* CdMg2O3 (space group #71): DFT (PBEsol) volume 10.7 Å^3/atom
* HfSn2S4Se2 (space group Cm), +2.4% biaxial strain in the (001) plane: PET-OMAD-S+D3(BJ) (machine-learned potential) volume 22.4 Å^3/atom
* AgCo3La2Si4 (space group #21): SevenNet-0 (machine-learned potential) volume 17.1 Å^3/atom
* ordered PbSe0.5Te0.5 (space group #25): hybrid DFT (HSE06) volume 32.6 Å^3/atom
* Zn2CdS3 (space group #119), +0.75% (001) biaxial strain: DFT (LDA) volume 20.6 Å^3/atom
* CaSr2S3 (space group #164): SOGGA volume 25.0 Å^3/atom
* TaAlO4 (space group #12): BEEF-vdW volume 12.1 Å^3/atom; vs measured: volume = 11.73 Å³/atom (diffraction)
* GaRuMg (space group #47), +2.4% (100) biaxial strain: MACE-MPA-0 (machine-learned potential) volume 19.1 Å^3/atom
* Sc3N2 (space group #164): hybrid DFT (HSE06) volume 14.0 Å^3/atom
* CaPbHf2O6 (space group Imm2): r2SCAN+rVV10 volume 13.3 Å^3/atom
* Ba2Rh2Si3Ge3 (space group C2), -0.75% uniaxial strain along [001]: hybrid DFT (HSE06) volume 20.0 Å^3/atom
* Pt2TiSe6 (space group #164), pressurized to 8 GPa: GFN1-xTB (tight binding) volume 17.1 Å^3/atom
* Nb2TiZrN4 (space group #25): DFT (r2SCAN) volume 10.7 Å^3/atom
* Rh2MoMg (space group #123): PET-OMAD-S (machine-learned potential) volume 14.5 Å^3/atom
* Al2Pt2Ba (space group #139): SevenNet-0 (machine-learned potential) volume 21.3 Å^3/atom
* Pt4Pd (space group R-3m): r2SCAN+D3(BJ)-ATM volume 15.1 Å^3/atom
* AuTi2Hf (space group #123): MS-B86bl volume 18.2 Å^3/atom
* purple plague (AuAl2) (space group Fm-3m), +2.4% biaxial strain in the (001) plane: DFT (LDA) volume 18.0 Å^3/atom; vs measured: unstrained AuAl2 (Fm-3m): volume = 18.00 Å³/atom (diffraction)
* GaN: PET-OMat-S (machine-learned potential) volume 11.8 Å^3/atom; vs measured: volume = 11.52 Å³/atom (diffraction)
* ScAl3 (space group R-3m): MS-B86bl volume 17.4 Å^3/atom
* Na2H2ClF3 (space group #6): DFT (PBEsol) volume 14.5 Å^3/atom
* CaSO4 (space group #31): DFT (PBEsol) volume 12.7 Å^3/atom; vs measured: CaSO4 (Cmcm): volume = 12.71 Å³/atom (diffraction)
* Ga2AuAlBa (space group #44): r2SCAN+SOC volume 22.5 Å^3/atom
* MnFeGa2 (space group P4/mmm): DFT (r2SCAN) (remark: doubtful) volume 13.5 Å^3/atom
* In2CuAgSe4 (space group #82): DFT (LDA) volume 25.1 Å^3/atom
* PdPtSi4 (space group #123), pressurized to 5 GPa: DFT (PBEsol) volume 15.4 Å^3/atom
* K3Y2LuTe6 (space group C2/m): r2SCAN+rVV10 volume 34.5 Å^3/atom
* Zn2YBaGe2 (space group #164): DFT (r2SCAN) volume 23.6 Å^3/atom
* Al4P3As (space group R3m): vdW-DF-cx volume 21.1 Å^3/atom
* Mo5TiSb2 (space group #115): HSEsol volume 15.9 Å^3/atom
* PtBaSb2 (space group #10): DFT (r2SCAN) volume 29.7 Å^3/atom
* In2ZnS2Se2 (space group #5): DFT (PBEsol) volume 25.0 Å^3/atom